PBE gives Cs2LiYCl6 (cesium lithium yttrium chloride) [Fm-3m] (pressure: 4 GPa) a volume per atom of 26.0 Å³/atom. When Cs2LiYCl6 (Fm-3m) at ambient pressure is measured, the volume is 28.82 Å³/atom (diffraction).
r²SCAN+rVV10 predicts that SnGe2Sb2S6 [R3m] has a volume per atom of 23.5 Å³/atom.
PBEsol predicts that Hg3SeTe2 [P3m1] (uniaxial strain ∥ [0001]: -1.2%) has a volume per atom of 32.5 Å³/atom.
PBE gives Cr2CN [P-6m2] a volume per atom of 8.2 Å³/atom.